Computed values

compound  symmetry  case  experimental value  theory  remark  result
triclinic C₁₄H₁₆Cl₂N₂O₆  P-1  pressure: 2 GPa  -  LDA  doubtful  me* 5.93 m_0
rhombohedral Cs₃Rb₂AuSbAs  R3m  -  -  PET-OMAD-S (machine-learned potential)  -  incompressibility 16 GPa
dolomite-type MgCdC₂O₆  -  uniaxially strained by -1.5% along [11-20]  -  PBEsol  -  calculated bandgap energy 3.70 eV
B2Al3P5  R3m  -  -  PBEsol  -  calculated Eg (direct) 1.285 eV
C3H5Br5NNb  Pna21  -  -  rVV10  -  calculated Eg (direct) 1.629 eV
tetragonal Sc₅Ag₄Sn  P4/mmm  -  -  PET-OMat-S (machine-learned potential)  without LO-TO splitting  highest phonon wavenumber at q = 0 (without LO–TO splitting) 204 cm^-1
tetragonal BaPtN  P4₂/mmc  +4.5% [100]/[001] shear strain  -  BEEF-vdW  -  electronic DOS in a window of about ±0.2 eV centered on the Fermi energy 0.329 states/eV per atom; strain energy per atom 4.127 meV per atom; shear stress 1.358 GPa
orthorhombic K₂HfHF₅  Amm2  -  -  HSE06  -  calculated bandgap energy 6.54 eV
trigonal LaScCu₂O₄  P-3m1  -  -  SevenNet-l3i5 (machine-learned potential)  -  heat of formation -2.25 eV/atom
tetragonal Mg₃Y₄Ga  P4/mmm  (001)-plane biaxial strain: +1.5%  -  PBEsol  -  electronic DOS in a window of about ±0.2 eV centered on the Fermi energy 1.022 states/eV per atom; strain energy per atom 1.548 meV per atom; mean in-plane normal stress in the tension-positive convention 0.686 GPa
cubic BaSrCrSnO₆  F-43m  -  -  LDA+U  -  electronic DOS in a window of about ±0.2 eV centered on the Fermi energy 0.655 states/eV per atom; spin polarization near EF 83.10 %; maximum atom-resolved spin moment 2.478 μ_B
trigonal Ga₃AlTeSe₃  P3m1  under biaxial strain of +1.5% in the (0001) plane, other dimensions fixed  -  SCAN+rVV10  -  calculated bandgap energy 0.57 eV
rhombohedral Mg₂RuFeO₆  R3  R3 site ordering, fraction of unlike pairs = 100%  -  PET-OMat-S (machine-learned potential)  -  volume 10.6 Å³ per atom
tetragonal Rb₂SrCdAs₂  P-4m2  -  -  r2SCAN+D4+SOC  -  direction-averaged hole mass mh (harmonic mean) 0.894 m_0
Cr6AlP  Pm-3  -  -  SevenNet-l3i5 (machine-learned potential)  -  Hill-averaged shear modulus GH 69.95 GPa; Hill Young's modulus EH 193.4 GPa; c11 378.4 GPa; c12 221.3 GPa; c44 64.76 GPa; Poisson's ratio (Voigt–Reuss–Hill average) 0.382
rhombohedral SnPbAs₂  R3m  +2.4% [11-20]/[1-100] shear strain  -  HSE06  -  calculated bandgap energy 0.00 eV
rhombohedral ZrTiV₃Fe  R3m  -  -  r2SCAN  -  electronic DOS in a window of about ±0.2 eV centered on the Fermi energy 0.916 states/eV per atom
orthorhombic SnGeSe₂  Pmn2₁  -  -  rev-vdW-DF2  -  ΔE relative to the P21/c configuration 3.754 meV per atom
tetragonal La₂Cu₂O₅  P4₂/m  -  La2Cu2O5 (Pbam): volume 12.53 Å³/atom (diffraction)  r2SCAN  -  volume 13.6 Å³ per atom
rhombohedral Mg₃CdZn₃O₇  R3m  -  -  PBEsol  -  direction-averaged hole mass mh (harmonic mean) 0.599 m_0
rhombohedral Ni₇Co  R-3m  -  -  PBEsol+DMFT  -  maximum dynamically screened moment of a d shell in the paramagnetic state 1.520 μ_B; largest instantaneous d-electron local moment 1.820 μ_B
tetragonal Na₂H₄GaO₄Cl  P4/nmm  -  -  PBEsol  -  mass density 2.516 g cm⁻³; average nearest-neighbor distance 1.394 Å; cell parameter a 7.621 Å; unit cell dimension c 4.981 Å; average nearest-neighbor distance at the 4-coordinate Ga site 1.852 Å
trigonal Nb₂WSi₃C₆  P3m1  uniaxially strained by +2% along [1-100]  -  LDA  -  electronic DOS in a window of about ±0.4 eV centered on the Fermi energy 0.286 states/eV per atom
TlInB2O6  R-3  -2% biaxial strain in the (11-20) plane  -  LDA  -  me* 0.48 m_0